First-principles data

formula & symmetry & system & method & remark & result & experimental value \\
\hline
SnLa$_2$Cl$_2$ & No. 164 & - & PBE & - & theoretical min. direct gap 0.62 eV & - \\
CaCdSi$_2$O$_8$H$_4$ & No. 1 & - & r2SCAN+rVV10 & - & theoretical min. direct gap 4.51 eV & - \\
NaSrZrSbO6 & F-43m & - & HSE06 & - & theoretical min. direct gap 5.52 eV & - \\
BeNaN & No. 62 & temperature: 300 & PET-MAD, anharmonic (SCPH), on a structure that the potential relaxed and DFT didn't & - & minimum static SCPH frequency in the supercell at 300 K with a machine-learning interatomic potential 45 cm^-1; static ω of the softest cell-doubling phonon (T = 300 K, SCPH, ML potential) 45 cm^-1; σ^A (300 K, SCPH, MLIP, incl. zero-point motion) 0.21; F$_{vib}$(300 K, SCPH, MLIP) 63.6 meV per atom; SCPH stabilisation temperature with a machine-learned force field 0.0 K; anharmonicity score at 300 K for classical nuclei from SCPH with an ML potential 0.19 & - \\
PH$_5$F$_2$ & No. 113 & compare: mixture & PBE & - & V$_{atom}$ (PBE) 9.95 Å³/atom; formation energy ΔE$_f$ at the Perdew–Burke–Ernzerhof level -0.803 eV per atom & - \\
BaAgSe2 & C2/m & - & HSEsol & - & theoretical energy gap 0.44 eV & - \\
Rb2BaMo2O8 & R-3m & - & r²SCAN & - & ρ$_{calc}$ 4.41 g/cc; decomposition energy ΔE$_d$ (compound minus competing phases) -7 meV per atom; E$_{coh}$ 5.39 eV per atom & - \\
MnNi3 & P63/mmc & - & r²SCAN & - & atomic volume 11.3 Å³/atom & MnNi3 (Pm-3m): volume = 11.60 Å³/atom (diffraction) \\
α-Sn2P2O7 & P21/c & - & an optimally tuned hybrid with spin-orbit coupling & - & theoretical energy gap 5.92 eV & - \\
Ta$_3$MgC$_4$ & No. 166 & - & PBEsol & - & formation enthalpy -0.36 eV per atom & - \\
KCr5Se8 & P2/m & - & r²SCAN & the magnetic order is undecided & site magnetic moment (max.) 3.01 μB; magnetisation μ$_{0M}$ 0.55 T; energy by which FM order is favored over the best competing order 0.0 meV per magnetic atom & - \\
uranium dinitride & No. 142 & - & r²SCAN & - & energy liberated by reaction with solid H2O 0.96 eV per molecule & - \\